Computed values

Q: What does HSE12 give for B1 magnesium telluride?
A: The G_Hill is 34.08 GPa, the Young's modulus E in the Hill approximation is 83.72 GPa, the C11 is 97.99 GPa, the C12 is 28.00 GPa, the C44 is 33.49 GPa and the ν (Hill average) is 0.228.

Task: estimate the DFT-PBEsol result for the (10-10) surface of Zr2Co3Al (P63/mmc) (8.7 Å film).
Answer: surface energy per unit area 2.55 J/m2

As measured, MnSi0.5Ge0.5 (alloy, B20 cubic chiral, P213) has a saturation moment per atom of 0.5 μB (high-field magnetization).
Q: What does DFT-HSE06 give for Mn2SiGe (P21)?
A: The total magnetic moment per atom is 1.20 Bohr magnetons per atom.

Task: estimate the DFT-r2SCAN result for Pb substituting for Sn in Hf2SnGeO8 (Cmm2) (1 in 4).
Answer: computed maximum gap around the Fermi energy 2.570 eV and computed ε(lowest unoccupied) − ε(highest occupied) 2.570 eV

Experimentally, bulk NiLaO3 (phase not stated) has a band gap of 0 eV (metallic, no gap).
Q: What does DFT-r2SCAN give for the (010) NiLaO₃ surface (C2/c) (t_film = 8.2 Å)?
A: The computed Eg is 0.00 eV.

Task: estimate the DFT-r2SCAN result for the (100) BaSe₂S surface (P-42₁m) (t_film = 14.1 Å).
Answer: E_vac − E_VBM 5.20 eV

Q: What does HISS give for the point defect v_Zn (q = 0) (site 1 of 2) in SnZn₂Zr₅ (Fmmm) (periodic cell with 32 atoms)?
A: The DOS near EF (about ±0.4 eV) is 0.898 states/eV per atom.

Task: estimate the DFT-r2SCAN result for the (11-20) ordered Sn₀.₂₅Ge₀.₇₅ surface (R-3) (t_film = 10.3 Å).
Answer: workfunction 4.68 eV

Task: estimate the r2SCAN+D3(BJ)-ATM result for the point defect Zn_In (q = 0) (site 1 of 3) in In₄Zn₃La₂Mg (P-4m2) (periodic cell with 30 atoms).
Answer: DOS near EF (about ±0.4 eV) 0.339 states/eV per atom

Q: What does MACE-MPA-0 (machine-learned potential) give for Li4TaNbV2S8 (Imm2)?
A: The incompressibility is 64 GPa.

Task: estimate the DFT-PBEsol result for the point defect Mo_Zr in orthorhombic strontium zirconium trioxide (Pnma) (with 25% molybdenum) (remark: doubtful: the moment doesn't fit the electron count, so bands are partly filled on this k-mesh).
Answer: total magnetic moment per cell 1.833 μ_B and max. atomic spin moment ms 0.985 μ_B

Task: estimate the DFT-HSE06 result for Se substituting for Te (site 1 of 3) in MgZn4Te5 (I-4m2) (1 in 25).
Answer: computed maximum gap around the Fermi energy 2.264 eV and computed ε(lowest unoccupied) − ε(highest occupied) 2.264 eV